Simulation summary

- H2SeO4 (space group P212121), uniaxially strained by +1% along [010]: rev-vdW-DF2 (remark: doubtful) harmonic mean of the directional hole effective masses 4.838 m0
- ordered Ba0.25Sr0.25Ca0.5TiO3 (space group I4/mmm): PBE atomic volume 12 Å3/atom
- ZrVSi2 (space group Pmn21): LDA (remark: doubtful: differences from other cells or methods may come from unequal k-meshes, smearings or other settings; without LO-TO splitting) maximum zone-center phonon frequency (no LO-TO splitting) 454 cm-1
- IrPdSi2 (space group Pmm2): PET-OMat-S (machine-learned potential) (remark: doubtful: it relaxed to a cell whose proportions differ from the given one's by over 8%) compression modulus 182 GPa
- delafossite CuGaO2 (space group R-3m): HSE06 computed VBM–CBM gap 2.4 eV; vs lab value: band gap = 2.55 eV (powder, optical absorption)
- BaSn3O4 (space group Cm): rev-vdW-DF2 atomic volume 18 Å3/atom
- Sr2PbTi3O9 (space group P4/mmm), (001) in-plane biaxial strain of +0.5%: r2SCAN (remark: doubtful) harmonic mean of the directional hole effective masses 1.455 m0
- rutile MgF2, (001) in-plane biaxial strain of -2%: GW (G0W0@PBE) computed VBM–CBM gap 11.3 eV; vs lab value: unstrained MgF2 (P42/mnm): band gap = 12.2 eV
- GeSiN2O (space group Cc): rVV10 (remark: doubtful) harmonic mean of the directional hole effective masses 2.389 m0
- InGa2AlSb4 (space group Pmm2), -0.5% uniaxial strain along [100]: PBEsol E_strained − E_unstrained 0.168 meV atom⁻¹, σ (uniaxial, tension positive) -0.363 GPa
- SnSiO4 (space group C2), at 2 GPa: HSE06 computed minimum direct band gap 4.818 eV
- ordered WSe0.5Te1.5, 2D slab, +1.5% in-plane uniaxial strain perpendicular to the shortest lattice vector: Stillinger-Weber (force field) lowest zone-center optical phonon frequency (negative if imaginary) 90.84 cm-1
- MoGeC2 (space group P3m1), +3% uniaxial strain along [0001]: PBEsol average Poisson strain -0.823 %
- ordered PbZr0.5Ti0.5O3 (space group Pmm2), (001) in-plane biaxial strain of -1%: MACE-MPA-0 (machine-learned potential) (remark: doubtful: it relaxed to a cell whose proportions differ from the given one's by over 8%) E_strained − E_unstrained 0.459 meV atom⁻¹, mean in-plane normal stress in the tension-positive convention -0.481 GPa
- ε-CoSi: WC atomic volume 11 Å3/atom
- TiTaSiGe (space group Pmmm), uniaxially strained by +2% along [100]: PW91 computed VBM–CBM gap 0.0 eV
- Ta2Nb2V2C5N (space group Pm), (001) in-plane biaxial strain of -1%: LDA electronic DOS in a window of about ±0.4 eV centered on the Fermi energy 0.484 states/eV per atom
- GeSn3 (space group P2/m): optB88-vdW (remark: doubtful) electronic DOS in a window of about ±0.2 eV centered on the Fermi energy 0.112 states/eV per atom
- TiNi6Al (space group P4/mmm): r2SCAN (remark: doubtful: it includes the strain energy of another functional's geometry) formation energy -0.5 eV atom⁻¹
- ordered SrHf0.5Zr0.5O3 (space group Fm-3m): PET-OMAD-S+D3(BJ) (machine-learned potential) atomic volume 14 Å3/atom
- PdNiGe2 (space group Pmn21), uniaxially strained by +0.5% along [001]: LDA electronic DOS in a window of about ±0.2 eV centered on the Fermi energy 0.337 states/eV per atom
- BeCo2O3 (space group Imm2): WC net spin moment 0.0 μB/atom
- L12 Mg3Sn: PET-OMat-S (machine-learned potential) G_Hill 18.51 GPa, Hill-averaged Young's modulus 48.53 GPa, elastic constant C11 64.59 GPa, elastic constant C12 31.84 GPa, elastic constant C44 20.09 GPa, isotropic Poisson ratio (VRH) 0.311
- Ga7Te10 (space group R32), uniaxially strained by +1.2% along [1-100]: r2SCAN E_strained − E_unstrained 0.417 meV atom⁻¹, σ (uniaxial, tension positive) 0.377 GPa